We ran r2SCAN on intermetallic Ni₃In [#194] and found that its ΔE_f is -0.06 eV atom⁻¹. As measured, Ni3In (P63/mmc) has a formation enthalpy of -46.93 kJ/mol, or -0.1216 eV/atom (298.15 K, experimental value quoted from Schmid).

When intermetallic TiIrAl₃ [#156] is calculated with r2SCAN, the ΔE_f is -0.55 eV atom⁻¹.

When Sr₂TeCl₂ [#164] is calculated with PBEsol, the ΔE_f is -2.22 eV atom⁻¹.

When Ag4Zn2Si2Se3S5 [P1] is calculated with r2SCAN, the ΔE_f is -0.57 eV atom⁻¹.

We ran PET-OMat-S (machine-learned potential) on ZrVGa [I4/mmm] and found that its ΔE_f is -0.37 eV atom⁻¹.

We ran optB88-vdW on W6MoSn [Pm-3] and found that its ΔE_f is 0.29 eV atom⁻¹.

When potassium rubidium palladium oxide (K₃RbPd₂O₄) [#8] is calculated with PBEsol, the ΔE_f is -1.06 eV atom⁻¹.

When rubidium sodium phosphide (RbNa₂P) [#225] is calculated with PBEsol, the ΔE_f is -0.23 eV atom⁻¹.

We ran r2SCAN on Mg₃Zn₃S₄Te₂ [#156] and found that its ΔE_f is -1.02 eV atom⁻¹.

When barium gallium telluride (BaGa₂Te₄) [#66] is calculated with HSE06, the ΔE_f is -0.95 eV atom⁻¹.

When Cs₃BrI₂ [#164] is calculated with N12, the ΔE_f is -1.57 eV atom⁻¹.

We ran PET-OMat-S (machine-learned potential) on YRhBC [#129] and found that its ΔE_f is -0.55 eV atom⁻¹.

We ran RPA@r²SCAN on intermetallic Li₅Pt [#189] and found that its ΔE_f is -0.25 eV atom⁻¹.

When RbInO2 [R-3m] is calculated with r²SCAN+D4, the ΔE_f is -1.77 eV atom⁻¹.

We ran RPA@r²SCAN on vanadium molybdenum phosphide (VMoP₂) [#25] ((1,1) superlattice) and found that its ΔE_f is -0.76 eV atom⁻¹.

When YNi₂GeP [#107] is calculated with LAK (remark: doubtful: it includes the strain energy of another functional's geometry), the ΔE_f is -0.80 eV atom⁻¹.